Simulation summary

1. Mn3Sn (P63/mmc), (0001) facet, thickness t = 8.6 Å: DFT-LDA workfunction 4.51 eV
2. TaNbN2 (P-6m2), (11-20) surface, 4.4 Å film: r2SCAN+SOC workfunction 4.17 eV
3. 1T-tantalum(IV) sulfide (P-3m1), freestanding sheet, layer count 1: revPBE workfunction 4.97 eV [measured: TaS2 (P-3m1): work function 5.2 eV]
4. hexagonal WSi2 (P6222), (11-20) surface, 5.3 Å film: optB88-vdW workfunction 4.86 eV [measured: WSi2 (I4/mmm): work function 4.62 eV]
5. ordered Sc0.6In0.4N (C2/m), (100) facet, thickness t = 18.4 Å: GGA-PBE workfunction 5.11 eV
6. C14 Laves phase ZrRe2, (10-10) facet, thickness t = 9.2 Å: GGA-PBE workfunction 3.84 eV
7. SrScSi4 (I-4m2), (100) surface, 6.3 Å film: r²SCAN workfunction 3.53 eV
8. titanium(II) sulfide, (11-20)-cut slab, thickness of about 11 Å, with substitution of the outermost S by Te: PW91 workfunction 3.71 eV
9. LaCuSb2 (P4/nmm), (100) facet, thickness t = 4.4 Å: GGA-PBE workfunction 4.14 eV
10. ordered Sn0.5Si0.5O2 (C2), (100) facet, thickness t = 5.0 Å: r²SCAN workfunction 7.40 eV
11. tungsten, (111) facet, thickness t = 4.6 Å: GGA-PBEsol workfunction 4.10 eV [measured: work function 4.47 eV (bcc, single crystal, (111) face, field emission retarding potential)]
12. ordered YCI0.25Br0.75, freestanding sheet: r²SCAN (remark: doubtful) workfunction 4.38 eV
13. Nb2VCN2 (I4/mmm), (110) facet, thickness t = 6.5 Å: GGA-PBEsol workfunction 3.38 eV
14. nickel monoaluminide (R-3m), (10-10) facet, thickness t = 4.7 Å: GGA-PBE workfunction 4.16 eV [measured: NiAl (CsCl structure (B2), Pm-3m): work function 4.81 eV ((110) face, photoemission low-energy cutoff)]
15. carbon (R-3m), freestanding sheet, 3 layers thick: r²SCAN workfunction 4.34 eV [measured: C (graphene monolayer, P63/mmc): work function 4.47 eV (monolayer, UPS)]
16. O1-cobalt dioxide, freestanding sheet, 4 layers thick: rev-vdW-DF2 workfunction 7.93 eV
17. Ca2PtZn (Amm2), (010) facet, thickness t = 4.2 Å: BLYP workfunction 1.54 eV
18. BeNi (Pm-3m), (110) facet, thickness t = 5.5 Å: GGA-PBEsol workfunction 5.15 eV
19. HfTa2Si6 (C222), (001) facet, thickness t = 6.6 Å: r²SCAN workfunction 4.11 eV
20. VWSi4 (Cmmm), (100) facet, thickness t = 11.2 Å: r²SCAN workfunction 4.13 eV
21. B2NP (R3m), (11-20) facet, thickness t = 4.3 Å: GGA-PBEsol workfunction 5.53 eV
22. PbSnSe3 (P3m1), freestanding sheet, 2 layers thick: DFT-LDA (remark: doubtful) workfunction 5.67 eV
23. WGeSi (P4/mmm), (110) surface, 9.2 Å film: WC workfunction 4.49 eV
24. Zr2Si (I4/mcm), (101) surface, 10.3 Å film: AM05 workfunction 2.86 eV
25. CoPdSi2 (P21), (100) facet, thickness t = 13.8 Å: GGA-PBEsol workfunction 4.74 eV
26. IrPtGeSi (Pmn21), (100) surface, 5.4 Å film: vdW-DF2 workfunction 4.77 eV
27. LaRhGe3 (I4mm), (100) facet, thickness t = 4.4 Å: MS2 workfunction 4.22 eV
28. TiSSe (P3m1), freestanding sheet, 2 layers thick: DFT-LDA (remark: doubtful) workfunction 5.78 eV
29. PtPdZn2 (Cmcm), (001) facet, thickness t = 8.1 Å: GGA-PBE workfunction 4.55 eV
30. D022 titanium trialuminide, (100) facet, thickness t = 3.8 Å: GGA-PBEsol workfunction 4.31 eV
31. Hf4NbC5 (I4/mmm), (110) facet, thickness t = 4.6 Å: rev-vdW-DF2 workfunction 3.48 eV
32. B2CTe (R3m), sheet, 3 layers: optB86b-vdW (remark: doubtful) workfunction 4.38 eV